t-AlF3: calculated and measured properties

### Volume
| source | value | notes |
|---|---|---|
| expt. | 11.63 Å³/atom | diffraction |
| r2SCAN meta-GGA | 11.68 Å³/atom | calculated |